We ran DFT-LDA on B1 CdO and found that its density of states within about 0.2 eV of the Fermi level is 0.048 states/eV per atom. When Ir3VO6 (R3) is calculated with CHGNet 0.3.0 (machine-learned potential), the lowest optical phonon at the zone centre (negative if imaginary) is 108.6 cm⁻¹. We ran PET-OMAD-S+D3(BJ) (machine-learned potential) on orthorhombic In₂GaN₃ (Imm2) and found that its formation energy is -0.24 eV per atom. We ran DFT (PBE) on orthorhombic ordered PbZrSe₁.₅Te₁.₅ (Amm2) and found that its volume is 35.5 Å³ per atom. When tetragonal ordered Cd₀.₅Zn₀.₅Se (P4̄m2) is calculated with PET-MAD-S 1.6 (machine-learned potential), the lowest optical phonon at the zone centre (negative if imaginary) is 55.61 cm⁻¹. When a 2D sheet of Bi₂S₃ (strained -2% along both in-plane axes) is calculated with DFT-LDA, the hole mass (harmonic mean over directions) is 0.415 m_e, the energy relative to the unstrained cell is 7.601 meV/atom and the mean in-plane stress, positive in tension is -2.118 N/m. When tetragonal EuNaInHg (P4/nmm) is calculated with PET-OMat-S (machine-learned potential), the shear modulus (Hill average) is 12.22 GPa, the Young's modulus (Hill average) is 31.50 GPa, the elastic constant C11 is 44.52 GPa, the elastic constant C12 is 9.21 GPa, the elastic constant C13 is 20.31 GPa and the elastic constant C33 is 34.69 GPa. When NbMoS2Se2 (P-6m2) is calculated with GFN1-xTB (tight binding), the volume is 17.6 Å³ per atom. When monoclinic CoAuC₂Se₂ (Pc) (biaxially strained by -0.5% in the (001) plane) is calculated with PET-OMat-S (machine-learned potential), the energy relative to the unstrained cell is 0.552 meV/atom and the mean in-plane stress, positive in tension is -1.327 GPa. We ran DFT-LDA on Sc2BN3 (P4/mmm) (remark: doubtful: it includes the strain energy of another functional's geometry) and found that its formation energy is -1.03 eV per atom. When unstrained Ni0.75Mn0.25 (Pm-3m) is measured, the saturation moment per atom is 1.02 μB (atomically ordered). When L12 MnNi₃ (+2% axial strain along [111] at fixed cross-section) is calculated with DFT (PBE), the net magnetic moment is 1.22 μB per atom. We ran DFT (PBEsol) on orthorhombic Sc₂NbVAl₄Sb₄ (C222) (biaxially strained by +1.6% in the (010) plane) and found that its lattice constant a is 9.260 Å, its lattice constant b is 9.327 Å, its lattice constant c is 5.406 Å, its density is 5.895 g/cm³, its mean distance to the nearest neighbour is 2.774 Å and its shortest distance from Al to its first shell of neighbours is 2.766 Å. When tetragonal La₃Mn₃Al₂C₂ (P4̄m2) (at a pressure of 8 GPa) is calculated with DFT-LDA, the net magnetic moment is 0.59 μB per atom. We ran DFT (PBE) on hexagonal Zn₄InScO₇ (P6₃/mmc) and found that its mean electron effective mass is 0.21 electron masses. We ran DFT (PBE) on SnSiO4 (Cmmm) and found that its hole mass (harmonic mean over directions) is 1.415 m_e. When a 2D sheet of BiSb₅Te₉ is calculated with HSE06@PBE, the ionization potential is 5.26 eV. We ran DFT (PBE) on orthorhombic KAlHf₂S₅O (Amm2) and found that its formation energy is -1.51 eV per atom. We ran SevenNet-0 (machine-learned potential) on tetragonal Y₂CoGa₈ (P4/mmm) and found that its formation energy is -0.50 eV per atom. We ran PBE0@PBE on tetragonal Pb₂GaSbO₆ (P4/mmm) (biaxially strained by -1% in the (100) plane) and found that its theoretical smallest direct gap is 2.438 eV. When rhombohedral Sr₂N (R3̄m) is calculated with WC (remark: without LO-TO splitting), the highest zone-center phonon frequency is 372 cm⁻¹. When monoclinic Hf₃NbO₈ (P2/m) is calculated with DFT (PBE) (remark: doubtful), the density of states within about 0.4 eV of the Fermi level is 0.270 states/eV per atom. We ran DFT (PBEsol) on HfZrSnSiS8 (Pmmm) and found that its volume is 21.3 Å³ per atom. We ran r2SCAN meta-GGA on 2H-SiC (P63mc) (started as wurtzite) (remark: doubtful: it includes the strain energy of another functional's geometry) and found that its energy relative to the R3m structure is 3.98 meV/atom. When unstrained NaOH (P21/m) is measured, the volume is 10.98 Å³/atom (diffraction). We ran r2SCAN meta-GGA on monoclinic NaOH (P21/m) (-2% biaxial strain in the (001) plane) and found that its volume is 10.2 Å³ per atom. We ran DFT-LDA on trigonal Co₂Ag₂AlBi (P3m1) and found that its theoretical band gap is 0.00 eV. We ran RPBE on cubic Cr₂CoGa (Fm3̄m) (at a pressure of 4.5 GPa) and found that its theoretical band gap is 0.00 eV. We ran HSE03 on In3ScO6 (R3) (+3% shear strain between [1-100] and [11-20]) and found that its theoretical band gap is 3.23 eV. We ran DFT-LDA on monoclinic ordered Sn₀.₂₅Ge₀.₂₅Si₀.₅O₂ (C2) (biaxially strained by +1.2% in the (100) plane) (remark: doubtful: it relaxed to a cell whose proportions differ from the given one's by over 8%) and found that its mean electron effective mass is 0.53 electron masses. When rhombohedral ordered HgS₀.₆Se₀.₄ (R3m) is calculated with r2SCAN+SOC, the theoretical band gap is 0.00 eV. We ran DFT-LDA on rhombohedral Li₂Cl₃ (R3̄c) and found that its formation energy is -1.46 eV per atom. When trigonal Nb₂C (P3̄m1) (biaxially strained by -1% in the (0001) plane) is calculated with MACE-MPA-0 (machine-learned potential), the energy relative to the unstrained cell is 4.010 meV/atom and the mean in-plane stress, positive in tension is -4.663 GPa. When nitratine (NaNO₃) is calculated with DFT (PBEsol) (remark: doubtful), the hole mass (harmonic mean over directions) is 6.740 m_e.